Q: What does LDA give for SrGa3Ge (space group I4mm)?
A: The mean atomic volume is 20.3 A^3/atom.

Task: estimate the r²SCAN result for Ca2Rh3Sb (space group R-3m).
Answer: mean atomic volume 19.0 A^3/atom

Task: estimate the r2SCAN+U+rVV10 result for Br8 K2 Mn3 (space group R-3m, No. 166).
Answer: mean atomic volume 31.1 A^3/atom

Q: What does r²SCAN give for Fe3 Ga2 Mn3 (space group P-6m2, No. 187)?
A: The mean atomic volume is 13.3 A^3/atom.

Task: estimate the HSE06 result for Br1 P1 Zn2 (space group I-42d, No. 122).
Answer: mean atomic volume 24.0 A^3/atom

Q: What does r2SCAN+U give for Mg1 Mn1 O4 Si1 (space group Pnma, No. 62)?
A: The mean atomic volume is 11.1 A^3/atom.

Task: estimate the r²SCAN result for KLiSn (space group I4/mmm).
Answer: mean atomic volume 32.8 A^3/atom

Q: What does r²SCAN give for Ca1 Cd2 Mg4 (space group P42/mnm, No. 136)?
A: The mean atomic volume is 24.5 A^3/atom.

Q: What does r2SCAN+rVV10 give for TlSe-type TlInS2?
A: The mean atomic volume is 25.3 A^3/atom.
As measured, TlInS2 (P63/mmc) has a volume of 23.43 Å³/atom (diffraction).

Task: estimate the r2SCAN+rVV10 result for La2 O2 Sn1 (space group I4/mmm, No. 139).
Answer: mean atomic volume 23.6 A^3/atom

Task: estimate the r2SCAN+U result for Cu1 Ni1 O2 (space group C2/m, No. 12).
Answer: mean atomic volume 9.6 A^3/atom

Task: estimate the r²SCAN result for Hf4TaC4 (space group I4/m).
Answer: mean atomic volume 13.5 A^3/atom

Q: What does r²SCAN give for Ge1 Mg1 O3 (space group Pbca, No. 61)?
A: The mean atomic volume is 11.3 A^3/atom.
Experiment gives Ge1 Mg1 O3 (C2/c) a volume of 10.88 Å³/atom (293 K, diffraction).

Task: estimate the r²SCAN result for C2 Nb1 U1 (space group R-3m, No. 166).
Answer: mean atomic volume 13.0 A^3/atom

Task: estimate the r²SCAN result for Al3 Cu12 Si1 (space group P4/mmm, No. 123).
Answer: mean atomic volume 11.9 A^3/atom

Q: What does r²SCAN give for Ga3 Ge1 Rh1 Y1 (space group I4mm, No. 107)?
A: The mean atomic volume is 18.4 A^3/atom.